Simulation summary

Compound; Symmetry; Case; Theory; Remark; Result; measured
post-perovskite CaO₃Pt; -; -; DFT-PBEsol; -; "modulus of elasticity in shear (isotropic) 75.3 GPa; isotropic Young's modulus 196 GPa; isotropic Poisson's ratio 0.302; single-crystal elastic constant C11 362 GPa; single-crystal elastic constant C12 98.3 GPa; single-crystal elastic constant C13 68.9 GPa"; -
ClH₄N phase III; -; -; revPBE; -; "modulus of elasticity in shear (isotropic) 7.06 GPa; isotropic Young's modulus 18.6 GPa; isotropic Poisson's ratio 0.314; single-crystal elastic constant C11 36.9 GPa; single-crystal elastic constant C12 6.5 GPa; single-crystal elastic constant C13 6.5 GPa"; -
AlB2-type VB2; P6/mmm; -; PBE+D3; -; net spin moment 0.00 Bohr magnetons per atom; -
MnO₄V₂; Fd3̄m; -; BEEF-vdW; -; net spin moment 0.14 Bohr magnetons per atom; saturation moment per atom 0.293 μB (spinel, 4 K)
GaS₉SbTb₄; Aea2; -; rVV10; 4f levels left out; theoretical energy band gap 2.13 eV; band gap 2.44 eV (orthorhombic)
ZrIr; Pm-3m; -; r2SCANh; -; heat of formation -0.89 eV/atom; -
CCr₂Ge MAX phase; -; -; optB86b-vdW; -; K0 195 GPa; bulk modulus 165 GPa (sound velocities)
CuLaOS; P4/nmm; -; vdW-DF2; -; volume per atom 18.6 Å³/atom; volume 17.00 Å³/atom (diffraction)
Sr2Si5N8; Pmn21; -; B3LYP; -; theoretical energy band gap 4.84 eV; optical gap 4.68 eV (at an unstated temperature, by diffuse reflection, on a powder)
CdP₂Si; I4̄2d; -; AM05; -; K0 81 GPa; bulk modulus 97 GPa (chalcopyrite)
FeO₄V₂; Fd3̄m; -; LAK; -; volume per atom 10.9 Å³/atom; volume 10.79 Å³/atom (diffraction)
Ir3Ge7-type Mo₃Sb₇; -; -; DFT-HSE06; -; unit-cell parameter a 9.544 Å; a = 9.568 Å (polycrystal, diffraction)
Ti4O7; P-1; -; DFT-r2SCAN; -; "unit-cell parameter a 5.617 Å; b 6.885 Å; lattice constant c 7.160 Å; unit cell angle ∠(b, c) 63.62 degrees; angle β between lattice vectors a and c 70.73 degrees; unit-cell parameter γ 75.08 degrees"; a = 5.593 Å (X-ray diffraction, on the paper's own axes)
cubic KNbO₃; -; -; HSEsol; -; unit-cell parameter a 3.956 Å; a = 4.02 Å (perovskite, cubic perovskite cell)
tetragonal STl; I4/mcm; -; DFT-HSE06; -; theoretical energy band gap 1.53 eV; band gap 0.9 eV
wurtzite MgTe; P6₃mc; -; PBE+D3; -; volume per atom 33.0 Å³/atom; volume 32.42 Å³/atom (diffraction)
rhombohedral Bi₂Te₃; -; -; DFT (LDA); -; volume per atom 32.7 Å³/atom; volume 33.87 Å³/atom (diffraction)
Bi₂CdS₄; C2/m; -; DFT-r2SCAN; -; volume per atom 25.1 Å³/atom; -
B1 HK; -; -; DFT-HSE06; -; unit-cell parameter a 5.675 Å; a = 5.7 Å (B1)
F₄MgSr; P2₁; at the r²SCAN equilibrium geometry; G0W0 from HSE06; -; theoretical smallest direct gap 12.12 eV; -
GaNb4S8; F-43m; -; rVV10; -; local spin moment on Nb 0.00 Bohr magnetons; -
K₂O₅Si₂; Cc; -; optB86b-vdW; -; heat of formation -2.65 eV/atom; formation enthalpy -2508.7 kJ/mol (monoclinic, 298 K)
2-MnP₄; -; -; PBE0; -; net spin moment 0.00 Bohr magnetons per atom; -
rocksalt OSr; Fm3̄m; structure relaxed with r2SCAN+rVV10; DFT-r2SCAN; -; high-frequency dielectric constant 3.52; electronic permittivity 3.46 (rocksalt)
rocksalt SYb; -; -; optB86b-vdW; without LO-TO splitting; maximum zone-center phonon frequency (no LO-TO splitting) 232 cm⁻¹; zone-centre TO phonon 195 cm⁻¹ (300 K)
Pt; Fm-3m; -; optB86b-vdW; -; "single-crystal elastic constant C33 327 GPa; single-crystal elastic constant C44 64.3 GPa; single-crystal elastic constant C66 64.3 GPa"; C44 76.5 GPa (fcc)
jacobsite (Fe₂MnO₄); -; at the r2SCAN+U geometry; r2SCAN+U with independent particles and HSE06's gap, where absorption reaches 1 per μm; -; theoretical optical gap 2.20 eV; Fe2MnO4 (Fd-3m): band gap 1.5 eV (nanostructure, 6 nm, diffuse reflectance)
YAG (Al₅O₁₂Y₃); Ia3̄d; r2SCAN-D4 optimized structure; DFT-r2SCAN; -; high-frequency dielectric constant 3.40; electronic permittivity 3.5 (garnet)
alpha-Zr; -; -; MS2; -; "unit-cell parameter a 3.229 Å; lattice constant c 5.144 Å"; a = 3.23, c = 5.15 Å (cph)
Ba3ZnSb2O9; P63/mmc; -; r2SCAN+rVV10; -; heat of formation -2.40 eV/atom; -
Fe2P-type GePt₂; -; -; DFT-HSE06; -; heat of formation -0.52 eV/atom; -
211 MAX phase AlCNb₂; -; -; r2SCAN+D3; -; K0 192 GPa; bulk modulus 208 GPa (powder, synchrotron X-ray diffraction in diamond-anvil cell)